First-principles data

Calculations on hcp yttrium (pressure: 4 GPa) with MEAM (force field) yield an average volume per atom of 30.7 Å^3/atom. Measurements on Y (P63/mmc) at ambient pressure find a volume of 33.79 Å³/atom (diffraction).